DFT results

r²SCAN+rVV10 predicts that Fe1 Nb8 [Fmmm] has an electronic density of states near the Fermi level (within about 0.2 eV) of 0.968 states/eV per atom.
HSE06 hybrid DFT predicts that Ge1 O1 Ti3 [Pm-3m] has a calculated energy band gap of 0.0 eV.
HSE06 hybrid DFT predicts that In2 Nb3 Ta3 [I4mm] has an electronic density of states near the Fermi level (within about 0.2 eV) of 0.418 states/eV per atom.
DFT (PBEsol) predicts that Al4 Nb2 Sc1 [I4/mmm] has an electronic density of states near the Fermi level (within about 0.2 eV) of 0.476 states/eV per atom.
MACE-MPA-0 (machine-learned potential) gives Lu1 Pt1 Si1 [I41md] an elastic stiffness constant C44 of 37.50 GPa, a Poisson's ratio (Voigt–Reuss–Hill average) of 0.386, a longitudinal wave speed c_L in a polycrystal of 3.703 km s⁻¹, a v_t (polycrystal) of 1.594 km s⁻¹ and a Debye temperature (elastic) of 199.7 K.
SevenNet-0 (machine-learned potential) gives C4 Si3 Ta1 [Amm2] (P = 6 GPa) a mean atomic volume of 11 Å^3/atom.
DFT-LDA gives F3 Ge1 H1 [P63] (P = 8 GPa) (remark: doubtful) an effective mass of electrons of 2.53 m_e.
As measured, unstrained CuAl2O4 (Fd-3m) has a volume of 9.40 Å³/atom (diffraction). MACE-MPA-0 (machine-learned potential) gives copper(II) aluminate [Fd-3m] (under uniaxial strain of -1% in the [111] direction) a mean atomic volume of 10 Å^3/atom.
r2SCAN meta-GGA gives F6 In1 Rh1 [R-3] a calculated min. direct gap of 2.168 eV.
MACE-MPA-0 (machine-learned potential) gives Al6 Ga1 P7 [R3m] a G_VRH of 43.72 GPa, an E_VRH of 113.5 GPa, an elastic stiffness constant C11 of 163.7 GPa, an elastic stiffness constant C12 of 64.87 GPa, an elastic stiffness constant C13 of 52.26 GPa and an elastic stiffness constant C33 of 174.3 GPa.
OFR2 predicts that LiMoPO [Pmma] (-2.4% biaxial strain in the (100) plane) (remark: doubtful: the k-mesh, or the interpolation on it, may be too coarse) has an electronic density of states near the Fermi level (within about 0.2 eV) of 0.616 states/eV per atom.
r2SCAN meta-GGA predicts that In1 P4 Sc1 Y2 [I-4m2] has an electronic density of states near the Fermi level (within about 0.2 eV) of 0.058 states/eV per atom.